{"formula": "Sn4TeS7", "sg": "#156", "case": "+3% biaxial strain in the (0001) plane, other dimensions held", "xc": "evGW0@r2SCAN", "calculated direct band gap [eV]": 1.940}
{"formula": "Au2AgCsSe2", "sg": "#2", "xc": "PBEsol+D3(BJ)", "remark": "doubtful: it includes the strain energy of another functional's geometry", "energy relative to the C2/m ordering with 67% unlike pairs [meV per atom]": -0.539}
{"formula": "Al2ScInN4", "sg": "#119", "xc": "HSE06", "volume per atom [Å^3/atom]": 10.2}
{"formula": "MoCrNb4B4", "sg": "#83", "xc": "PET-OMat-S (machine-learned potential)", "remark": "without LO-TO splitting", "highest-frequency Γ mode without LO–TO splitting [cm-1]": 638}
{"formula": "PbNi5Si", "sg": "#123", "case": "on the lattice of Ni5GeSi", "xc": "r2SCAN", "calculated VBM–CBM gap [eV]": 0.00}
{"formula": "Pb5Mg2S5Se2", "sg": "#8", "xc": "PBEsol", "m_e* [mₑ]": 0.23}
{"formula": "TaNbCo5Ni", "sg": "P4/mmm", "xc": "LDA", "electronic density of states near the Fermi level (within about 0.2 eV) [states/eV per atom]": 0.973}
{"formula": "Ni2TaB4", "sg": "#71", "xc": "PBEsol", "electronic density of states near the Fermi level (within about 0.2 eV) [states/eV per atom]": 0.390}
{"formula": "Li2RbTlTe2", "sg": "#99", "xc": "MACE-MPA-0 (machine-learned potential)", "elastic stiffness c11 [GPa]": 31.82, "elastic stiffness c12 [GPa]": 2.16, "elastic stiffness c13 [GPa]": 8.43, "elastic stiffness c33 [GPa]": 14.49, "elastic stiffness c44 [GPa]": 0.29}
{"formula": "Al8N3As4Sb", "sg": "P3m1", "case": "on the lattice of Ga8N3As4Sb", "xc": "r2SCAN", "remark": "doubtful: the result may have an error that comes from the set-up or the analysis", "mean radius of the first coordination shell around the aluminum site [Å]": 2.278}
{"formula": "SeOH2", "sg": "#29", "xc": "rev-vdW-DF2", "volume per atom [Å^3/atom]": 12.2}
{"formula": "FeCoPt2", "sg": "P4/mmm", "case": "on the lattice of MoCoPt2", "xc": "PBEsol+DMFT", "largest paramagnetic-state d-shell local moment at long times [μB]": 2.797, "largest instantaneous d-electron local moment [μB]": 2.967}
{"formula": "AuY8", "sg": "#189", "xc": "PBEsol", "volume per atom [Å^3/atom]": 29.0}
{"formula": "C2N2S2", "sg": "P212121", "xc": "HSE06+D3(BJ)", "calculated direct band gap [eV]": 3.720}
{"formula": "Mo2S3Te", "case": "sheet", "xc": "LDA", "calculated VBM–CBM gap [eV]": 1.55}
{"formula": "BAl2N2As", "sg": "#156", "xc": "r2SCAN", "photon energy at which the absorption coefficient reaches 10 μm⁻¹ [eV]": 3.727, "reflectivity R(λ = 589 nm) [%]": 20.26, "real refractive index (589 nm)": 2.637, "optical extinction coefficient at a wavelength of 589 nm": 0.015, "real refractive index (193 nm)": 2.623, "optical extinction coefficient at a wavelength of 193 nm": 1.393}
{"formula": "Mg2BeSSe2", "sg": "#44", "xc": "HSE06", "volume per atom [Å^3/atom]": 21.7}
{"formula": "La2OSeF2", "sg": "#166", "case": "at 4 GPa", "expt.": "La2OSeF2 (R-3m) at ambient pressure: a = 4.181, c = 44.782 Å (single crystal, single-crystal X-ray diffraction)", "xc": "r2SCAN", "length of lattice vector a [Å]": 4.103, "c [Å]": 43.92, "mass density [g/cm^3]": 6.393, "average distance from each atom to its closest neighbor [Å]": 2.499, "minimum first-shell distance around F [Å]": 2.377, "longest F bond length in the first coordination shell [Å]": 2.704}
{"formula": "AlNi8", "sg": "#139", "xc": "PET-OMat-S (machine-learned potential)", "formation enthalpy [eV per atom]": -0.18}
{"formula": "VPbAg2O4", "sg": "#187", "xc": "PET-OMat-S (machine-learned potential)", "lowest zone-centre optic mode frequency (negative when imaginary) [cm-1]": -167.4}
{"formula": "SnAsO4", "sg": "#119", "xc": "r2SCAN", "formation enthalpy [eV per atom]": -1.34}
{"formula": "MoRu3N2", "sg": "#156", "xc": "HSE06", "electronic density of states near the Fermi level (within about 0.2 eV) [states/eV per atom]": 0.521}
{"formula": "Ba2AlNbO6", "sg": "Fm-3m", "xc": "SevenNet-l3i5+D3(BJ) (machine-learned potential)", "lowest zone-centre optic mode frequency (negative when imaginary) [cm-1]": 133.4}
{"formula": "Al3Sc9O2", "sg": "#164", "xc": "PET-OMat-S (machine-learned potential)", "volume per atom [Å^3/atom]": 18.4}